Simulation summary

| formula | space group | method | result | experiment |
|---|---|---|---|---|
| CsCuBr3 | I4/mmm | HSEsol | calculated band gap 0.67 eV | CsCuBr3 (orthorhombic, face-sharing octahedral dimers, C2221): band gap 1.8 eV (powder, 300 K, diffuse reflectance UV-Vis) |
| Fe4CaSrAs4 | Cmmm, #65 | r2SCAN meta-GGA | energy of formation -0.61 eV/atom | - |
| Hg4AsI5 | Cmce, #64 | r2SCAN+rVV10 | volume 36.2 Å³/atom | - |
| α-strontium disilicide | - | GGA-PBE | calculated band gap 0.00 eV | band gap 0.04 eV (SrSi2 type, thermal gap from carrier density at 180-300 K, Hall carrier density) |
| lithium carbonate | P4_2mc, #105 | r2SCAN meta-GGA | volume 11.5 Å³/atom | Li2CO3 (C2/c): volume 9.88 Å³/atom (diffraction) |
| LiSn | Fd-3m | r2SCAN meta-GGA | density 4.52 g/cm³; cohesive energy 2.57 eV/atom; states at Fermi level 0.30 per eV per atom | - |
| RbPS3 | R3m | r2SCAN meta-GGA | density 2.28 g/cm³; energy above competing phases 53 meV/atom; cohesive energy 3.36 eV/atom | - |
| lanthanum chromite | Im-3, #204 | r2SCAN+U | net moment 0.00 μB/atom | - |
| Nb5Te4 | I4/m, #87 | GGA-PBE | density 8.10 g/cm³; energy above competing phases 4 meV/atom; cohesive energy 5.32 eV/atom; states at Fermi level 0.61 per eV per atom | - |
| VAlCa2O6 | R-3, #148 | r2SCAN meta-GGA | energy of formation -3.12 eV/atom | - |
| GaCoMn3 | P2_13, #198 | r2SCAN meta-GGA | calculated band gap 0.00 eV | - |
| CrCu6O8Br | Fm-3m, #225 | r2SCAN meta-GGA | density 5.87 g/cm³; cohesive energy 4.18 eV/atom; states at Fermi level 0.06 per eV per atom | - |